crystal, space group, system, lab value, functional, remark, result
tetragonal AgGaSiS4, I-4, F_S defect, -, r2SCAN with HSE06 band edges, -, unpaired electrons (charge +1) 0.00; unpaired electrons (charge 0) 1; unpaired electrons (charge -1) 0.00
wurtzite AlN, -, "beryllium interstitial migration, 2+ charge state", -, CCSD(T) embedded in RPA+, "The lowest form's or the saddle's largest moves, in the smaller cell and then in HSE06, add up to over 0.8 Å, so HSE06's value is less sure; this method missed its lab check", migration barrier (within the (0 0 1) plane) 0.94 eV
BaMgInAl2, Imm2, "(001) surface, ending in half a plane of Ba over In and, on the other side, ending in half a plane of Ba over Al", -, r²SCAN, -, mean surface energy 0.93 J/m²; mean tensile surface stress averaged over directions 0.6 N/m
Y3Ga5O12 garnet, -, -, -, r²SCAN, -, nearest neighbours (Ga–O) 1.84 Å; nearest neighbours (Y–O) 2.34 Å
chalcopyrite AgInTe2, -, In_i defect, -, r2SCAN+rVV10 with HSE06 band edges, -, unpaired electrons (charge +2) 1; unpaired electrons (charge +1) 0.00
VW2Al, Ama2, "(100) surface, ending in half a plane of W over VWAl", -, r²SCAN, -, tensile surface stress averaged over directions 0.9 N/m
tetragonal Ag2CuPS4(1 0 1) slab, I-4, "half a layer of Ag termination above S, from the bulk band edges", -, HSE06, -, ionization potential 5.84 eV
monoclinic Ba2MnSi2O7(0 1 0) slab, C2/c, 2 Ba termination above 2 O, -, r2SCAN+U, -, filled surface states above valence top 0.18 eV; tensile surface stress averaged over directions -0.1 N/m
CoF2, Fm-3m, -, CoF2 (P42/mnm): volume = 11.68 Å³/atom (diffraction), r2SCAN+U, -, volume 10.3 Å³ per atom
Zr5AgSn3, P63/mcm, "(0001) surface, ending in half a plane of Zr2Ag over Zr3Sn3", -, r²SCAN, -, work function 3.43 eV
Sr2Ta2O7, Cmcm, "(110) surface, ending in SrO over O, from the bulk band edges", -, r²SCAN, -, ionization potential 5.48 eV
monoclinic Sr2Zn2As3, C2/m, "Se_As defect, site 4i at 0.35 0 0.71", -, r2SCAN with HSE06 band edges, -, transition level above valence band (+1/0) 0.64 eV; transition level below conduction band (+1/0) 0.01 eV
tetragonal CsDyS4, P4/nbm, "V_Dy defect, in the growth that favours it most", -, r2SCAN+rVV10 with HSE06 band edges, further charges may be stable, formation energy with Fermi level at valence band top (charge -3) 4.26 eV
corundum (Al2O3), -, (Si_Al + Si_Al) complex, -, HSE06, -, binding energy (positive if they attract) (Fermi level at the valence band's top) -0.44 eV; binding energy (positive if they attract) (Fermi level at mid-gap) -0.44 eV; binding energy (positive if they attract) (between neutral defects) 2.02 eV
Sr2Cu2S3, C2/m, "(310) surface, ending in Cu over Sr, from the bulk band edges", -, r²SCAN, -, electron affinity 2.77 eV
orthorhombic ScAlN2(0 1 0) slab, Pmc21, "ScN termination above Al, from the bulk band edges", -, HSE06, -, ionization potential 4.34 eV